We ran r2SCAN+U on Mn2RuSbO6 (P1) (remark: the magnetic order is undecided) and found that its largest atomic magnetic moment is 4.15 Bohr magnetons, its magnetisation μ0M is 0.00 T and its energy of the lowest non-ferromagnetic order relative to the ferromagnetic state is 0.0 meV per magnetic atom. We ran DD-r2SCANH with spin-orbit coupling on N₃VZn₂ (Cmc2₁) and found that its bandgap difference (lowest direct − fundamental, DD-r2SCANH) is 0.17 eV. We ran r2SCAN on ordered Zr₀.₅Ti₀.₅Zn₂ (F4̄3m) and found that its atomic volume is 16 Å³/atom. We ran HSE06 on As₃CuSr₂Zn₂ (P6₃/mmc) and found that its atomic volume is 23 Å³/atom. When GeLi₆S (I4₁/amd) is calculated with r2SCAN, the crystal density is 2.15 g/cm3, the energy relative to the most stable decomposition products is 80 meV per atom and the cohesive energy (E_coh) is 2.74 eV atom⁻¹. We ran r2SCAN on A15 V3Ir (Pm-3n) and found that its crystal density is 10.65 g/cm3, its cohesive energy (E_coh) is 5.85 eV atom⁻¹ and its density of states at the Fermi level is 0.45 per eV per atom. As measured, AgErSe2 (P212121) has a density of 7.32 g/cm³ (orthorhombic, AgErSe2 type, X-ray density). When AgErSe₂ (P2₁2₁2₁) is calculated with r2SCAN, the crystal density is 7.39 g/cm3 and the energy relative to the most stable decomposition products is 7 meV per atom. We ran PBEsol on Cs₂Sb₃Tl (P6₃/mmc) and found that its atomic volume is 37 Å³/atom. When Mn₂NiO₆Ra (Cm) is calculated with r2SCAN+U, the formation energy is -2.1 eV atom⁻¹. In experiments on CdTe (zinc blende, F-43m), the band gap is 1.5 eV. We ran HSE06 on CdTe (Pm3̄n) and found that its calculated smallest valence-to-conduction band separation at the same k-point is 1.54 eV. In experiments on MnMoO4 (C2/m), the formation enthalpy is -1190 kJ/mol (298 K, thermochemical tables). We ran r2SCAN+U on MnMoO₄ (I4₁md) and found that its formation energy is -2.0 eV atom⁻¹. Measurements on ScF3 (Pm-3m) find a formation enthalpy of -389.4 kcal/mol (298 K). When ScF3 (P6/mmm) is calculated with r2SCAN, the formation energy is -4.2 eV atom⁻¹. We ran HSE06 on PbSb2Te4 (R-3m) and found that its calculated VBM–CBM gap is 0.4 eV. When VMn4Fe3Al3 (Cmcm) is calculated with r2SCAN, the largest atomic magnetic moment is 3.70 Bohr magnetons, the magnetisation μ0M is 0.00 T and the absolute value of the spin polarization at EF is 9 %. When Bi2O2S (Pnnm) is calculated with r2SCAN+rVV10, the formation energy is -1.1 eV atom⁻¹. When Ca₃Ge₂Mn₃Sn (Cmme) is calculated with r2SCAN+rVV10, the crystal density is 4.53 g/cm3, the energy relative to the most stable decomposition products is 10 meV per atom and the cohesive energy (E_coh) is 3.77 eV atom⁻¹. When LaBiF8 (Cccm) is calculated with HSE06, the calculated smallest valence-to-conduction band separation at the same k-point is 4.20 eV. When Mn₂N₃P (Cmc2₁) is calculated with r2SCAN, the largest atomic magnetic moment is 3.78 Bohr magnetons. Experimentally, Bi2O3 (β, tetragonal, P-421c) has a band gap of 2.58 eV. When Bi2O3 (Cmc21) is calculated with HSE06, the calculated smallest valence-to-conduction band separation at the same k-point is 3.38 eV. When GaLaMn (P6̄2m) is calculated with r2SCAN (remark: the magnetic order is undecided), the largest atomic magnetic moment is 4.21 Bohr magnetons, the magnetisation μ0M is 0.00 T, the absolute value of the spin polarization at EF is 0.0 % and the energy of the lowest non-ferromagnetic order relative to the ferromagnetic state is -152.6 meV per magnetic atom. Experiment gives RuSi (P213) a band gap of 0.26 eV (electrical transport). We ran HSE06 on FeSi-type RuSi and found that its calculated smallest valence-to-conduction band separation at the same k-point is 0.83 eV. When K2Zr(BO3)2 (R-3m) is calculated with HSE06, the calculated smallest valence-to-conduction band separation at the same k-point is 5.34 eV, the crystal density is 3.32 g/cm3 and the energy relative to the most stable decomposition products is -23 meV per atom. We ran PBE on double perovskite Ca₂NiO₆W and found that its magnetization M is 0.0 Bohr magnetons per atom. When Rb2CuSb (Cmcm) is calculated with HSE06, the formation energy is -0.4 eV atom⁻¹.